We ran PBEsol, harmonic on the potassium titanium bromide K$_{2}$TiBr$_{6}$ (Fm-3m, cubic) and found that its lowest optical phonon at Γ (negative if imaginary) by PBEsol is -25 cm⁻¹, its highest phonon at Γ without the LO shift by PBEsol is 249 cm⁻¹, its lowest phonon among the waves that double the cell (negative if imaginary) by PBEsol is -24 cm⁻¹, its most imaginary phonon (negative, or 0 if there is none) by PBEsol is -25 cm⁻¹ and its top of the phonon spectrum by PBEsol is 303 cm⁻¹. When Ca2BiCl (R-3m) is calculated with HSE06 hybrid DFT, the calculated least direct gap is 0.97 eV. We ran r²SCAN+rVV10 on the lutetium indium selenide LuInSe$_{2}$ (R-3m, rhombohedral) and found that its net moment is 0.00 μB per atom. Measurements on GaAgS2 (I-42d) find a formation enthalpy of -302.8 kJ/mol (298 K, EMF). We ran r2SCAN meta-GGA on chalcopyrite GaAgS$_{2}$ and found that its energy of formation is -0.63 eV per atom. We ran r2SCAN meta-GGA on chalcopyrite AlAgSe$_{2}$ (I-42d, tetragonal) and found that its net moment is 0.00 μB per atom. We ran r²SCAN+rVV10 on Sr$_{2}$SbCl (R-3m, rhombohedral) and found that its net moment is 0.00 μB per atom. When Ca2SbBr (R-3m) is calculated with r²SCAN+rVV10, the bulk modulus is 30 GPa. We ran r²SCAN+rVV10 on Ba$_{2}$PCl (R-3m, rhombohedral) and found that its bulk modulus is 32 GPa. When Cs2TiBr6 (Fm-3m) is measured, the formation enthalpy is -1553 kJ/mol, or -1.788 eV/atom. We ran r²SCAN+rVV10 on Cs2TiBr6 (Fm-3m) and found that its energy of formation is -1.77 eV per atom. We ran DD-r²SCANH with spin-orbit coupling on the rubidium titanium bromide Rb$_{2}$TiBr$_{6}$ (Fm-3m, cubic) and found that its excess of the least direct gap over the band gap by DD-r2SCANH is 0.03 eV. We ran HSE06 hybrid DFT on Ca2PI (R-3m) and found that its calculated least direct gap is 2.68 eV. As measured, CuGaSe2 (I-42d) has a volume of 21.76 Å³/atom (293 K, diffraction). When chalcopyrite CuGaSe2 (I-42d) is calculated with r2SCAN meta-GGA, the volume is 21.8 Å³ per atom.